DFT results

MgLi2SiTe4 [I-42m], +1% uniaxial strain along [100] / r²SCAN / length of lattice vector c: 12.58 Å / theoretical density: 3.933 g/cm^3 / average nearest-neighbour interatomic distance: 2.619 Å / shortest Li–X distance (X in the first shell): 2.731 Å / longest Li bond length in the first coordination shell: 2.733 Å / average lateral strain: -0.398 %
tetragonal BaCuSn$_{3}$ [I4mm], -0.5% equibiaxial strain in (100) / r²SCAN / length of lattice vector c: 10.96 Å / theoretical density: 6.901 g/cm^3 / average nearest-neighbour interatomic distance: 2.856 Å / shortest Ba–X distance (X in the first shell): 3.633 Å / longest Ba bond length in the first coordination shell: 3.862 Å / ε$_{zz}$ (z normal to the (100) plane): 0.557 %
tetragonal W$_{2}$B [I4/mcm], uniaxial [100] strain of +3% / r²SCAN / length of lattice vector c: 4.709 Å / theoretical density: 16.87 g/cm^3 / average nearest-neighbour interatomic distance: 2.375 Å / shortest W–X distance (X in the first shell): 2.385 Å / longest W bond length in the first coordination shell: 3.060 Å / average lateral strain: -0.834 %; vs expt.: unstrained W2B (I4/mcm): density 17.09 g/cm³; unstrained W2B (γ, tetragonal, I4/mcm): a = 5.564, c = 4.74 Å
trigonal B$_{2}$NP [P3m1], +3% equibiaxial strain in (10$\bar{1}$0) / HSE06 / length of lattice vector c: 4.987 Å / theoretical density: 3.034 g/cm^3 / average nearest-neighbour interatomic distance: 1.699 Å / shortest N–X distance (X in the first shell): 1.626 Å / longest N bond length in the first coordination shell: 1.786 Å / ε$_{zz}$ (z normal to the (10$\bar{1}$0) plane): -0.801 %
InB4NAs4 [R3m], -1.2% biaxial strain in the (10-10) plane / r²SCAN / length of lattice vector c: 41.66 Å / theoretical density: 5.631 g/cm^3 / average nearest-neighbour interatomic distance: 1.958 Å / shortest B–X distance (X in the first shell): 1.534 Å / longest B bond length in the first coordination shell: 2.085 Å / ε$_{zz}$ (z normal to the (10$\bar{1}$0) plane): 0.450 %
monoclinic Se$_{2}$S [C2], -1.2% equibiaxial strain in (010) / r2SCAN+D3(BJ) / length of lattice vector c: 4.750 Å / theoretical density: 4.042 g/cm^3 / average nearest-neighbour interatomic distance: 2.224 Å / shortest Se–X distance (X in the first shell): 2.224 Å / longest Se bond length in the first coordination shell: 2.377 Å / ε$_{zz}$ (z normal to the (010) plane): 1.535 %
rhombohedral Zn$_{2}$AlBiO$_{6}$ [R3], -1% equibiaxial strain in (11$\bar{2}$0) / r²SCAN / length of lattice vector c: 13.80 Å / theoretical density: 7.183 g/cm^3 / average nearest-neighbour interatomic distance: 1.951 Å / shortest Zn–X distance (X in the first shell): 1.992 Å / ε$_{zz}$ (z normal to the (11$\bar{2}$0) plane): 0.792 %
chalcopyrite MgSiP$_{2}$, uniaxial [100] strain of +2% / r²SCAN / length of lattice vector c: 10.04 Å / theoretical density: 2.274 g/cm^3 / average nearest-neighbour interatomic distance: 2.326 Å / shortest Si–X distance (X in the first shell): 2.249 Å / longest Si bond length in the first coordination shell: 2.255 Å / average lateral strain: -0.751 %; vs expt.: unstrained MgSiP2 (chalcopyrite, I-42d): a = 5.72, c = 10.12 Å (298 K), density 2.3 g/cm³ (298 K, X-ray)
trigonal CoBi$_{2}$O$_{6}$ [P$\bar{3}$1m], uniaxial [0001] strain of +0.8% / r²SCAN (remark: doubtful: two programs disagree under PBEsol) / length of lattice vector c: 4.422 Å / average nearest-neighbour interatomic distance: 2.122 Å / shortest O–X distance (X in the first shell): 2.120 Å / longest O bond length in the first coordination shell: 2.131 Å / average lateral strain: -0.179 %
KLuSe2 [P-3m1], -1% biaxial strain in the (10-10) plane / r²SCAN / length of lattice vector c: 7.729 Å / theoretical density: 5.552 g/cm^3 / average nearest-neighbour interatomic distance: 2.938 Å / shortest K–X distance (X in the first shell): 3.293 Å / longest K bond length in the first coordination shell: 3.295 Å / ε$_{zz}$ (z normal to the (10$\bar{1}$0) plane): 0.556 %
tetragonal Mg$_{2}$NbPd$_{3}$ [P4/mmm], +1% equibiaxial strain in (100) / r²SCAN / length of lattice vector c: 11.01 Å / theoretical density: 7.995 g/cm^3 / average nearest-neighbour interatomic distance: 2.762 Å / shortest Mg–X distance (X in the first shell): 2.741 Å / longest Mg bond length in the first coordination shell: 2.973 Å / ε$_{zz}$ (z normal to the (100) plane): -0.656 %
Zr4AgGa [I422], -1.6% uniaxial strain along [100] / r²SCAN / length of lattice vector c: 5.226 Å / theoretical density: 7.250 g/cm^3 / average nearest-neighbour interatomic distance: 2.817 Å / shortest Ag–X distance (X in the first shell): 2.613 Å / longest Ag bond length in the first coordination shell: 2.936 Å / average lateral strain: 0.629 %
tetragonal Li$_{2}$CdSiSe$_{4}$ [I$\bar{4}$], uniaxial [100] strain of -0.8% / HSE06 / length of lattice vector c: 11.15 Å / theoretical density: 4.021 g/cm^3 / average nearest-neighbour interatomic distance: 2.398 Å / shortest Si–X distance (X in the first shell): 2.278 Å / longest Si bond length in the first coordination shell: 2.279 Å / average lateral strain: 0.272 %
hexagonal Cd$_{2}$Cu$_{2}$SiGe [P$\bar{6}$m2] / PBEsol (remark: doubtful) / length of lattice vector c: 6.879 Å
rhombohedral RbIF$_{6}$ [R$\bar{3}$m] / r²SCAN (remark: doubtful: two programs disagree under PBEsol) / length of lattice vector c: 7.852 Å
tetragonal NaCuC$_{2}$ [P4/mmm], uniaxial [100] strain of +0.5% / r²SCAN / length of lattice vector c: 4.913 Å / theoretical density: 2.683 g/cm^3 / average nearest-neighbour interatomic distance: 1.759 Å / shortest C–X distance (X in the first shell): 1.244 Å / longest C bond length in the first coordination shell: 1.244 Å / average lateral strain: -0.080 %; vs expt.: unstrained NaCuC2 (P4/mmm): c = 4.96 Å (X-ray powder diffraction)
tetragonal Al$_{4}$P$_{3}$As [P$\bar{4}$m2], uniaxial [100] strain of +1.6% / r²SCAN / length of lattice vector c: 10.96 Å / theoretical density: 2.698 g/cm^3 / average nearest-neighbour interatomic distance: 2.387 Å / shortest Al–X distance (X in the first shell): 2.377 Å / longest Al bond length in the first coordination shell: 2.445 Å / average lateral strain: -0.399 %
phase III KNO$_{3}$, +1% equibiaxial strain in (10$\bar{1}$0) / r²SCAN / length of lattice vector c: 8.779 Å / theoretical density: 2.222 g/cm^3 / average nearest-neighbour interatomic distance: 1.565 Å / shortest O–X distance (X in the first shell): 1.260 Å / longest O bond length in the first coordination shell: 1.262 Å / ε$_{zz}$ (z normal to the (10$\bar{1}$0) plane): -0.756 %; vs expt.: unstrained KNO3 (R3m): a = 5.47, c = 8.992 Å (298 K, diffraction); unstrained KNO3 (saltpeter, Pnma): density 2.11 g/cm³ (283.8 K)
BaCdOPo [P63mc], +1.5% biaxial strain in the (10-10) plane / r²SCAN / length of lattice vector c: 13.70 Å / theoretical density: 6.528 g/cm^3 / average nearest-neighbour interatomic distance: 2.455 Å / shortest Ba–X distance (X in the first shell): 2.642 Å / longest Ba bond length in the first coordination shell: 2.674 Å / ε$_{zz}$ (z normal to the (10$\bar{1}$0) plane): -1.256 %
trigonal CsRbSeF$_{6}$ [P3m1] / r²SCAN (remark: doubtful: two programs disagree under PBEsol) / length of lattice vector c: 4.776 Å
trigonal RbCdYF$_{6}$ [P312] / r²SCAN (remark: doubtful: two programs disagree under PBEsol) / length of lattice vector c: 5.741 Å
tetragonal FePdCu$_{2}$ [P4mm], uniaxial [100] strain of +1% / r²SCAN / length of lattice vector c: 6.988 Å / theoretical density: 9.495 g/cm^3 / average nearest-neighbour interatomic distance: 2.544 Å / shortest Fe–X distance (X in the first shell): 2.560 Å / longest Fe bond length in the first coordination shell: 2.703 Å / average lateral strain: -0.374 %
HgZn3S3Te [R3m], -0.8% uniaxial strain along [1-100] / r²SCAN / length of lattice vector c: 40.30 Å / theoretical density: 5.613 g/cm^3 / average nearest-neighbour interatomic distance: 2.407 Å / shortest Hg–X distance (X in the first shell): 2.497 Å / average lateral strain: 0.222 %
tetragonal CuInGeS$_{4}$ [I$\bar{4}$], +3% equibiaxial strain in (100) / r²SCAN / length of lattice vector c: 10.39 Å / theoretical density: 3.909 g/cm^3 / average nearest-neighbour interatomic distance: 2.290 Å / shortest S–X distance (X in the first shell): 2.243 Å / longest S bond length in the first coordination shell: 2.501 Å / ε$_{zz}$ (z normal to the (100) plane): -3.139 %; vs expt.: unstrained CuInGeS4 (tetragonal): density 4.02 g/cm³ (directly measured)